First-principles data

We ran PET-OMat-S (machine-learned potential) on CsGeI3 (R3m) and found that its volume is 46.2 Å³ per atom. In experiments on it, the volume is 42.79 Å³/atom (293 K, diffraction).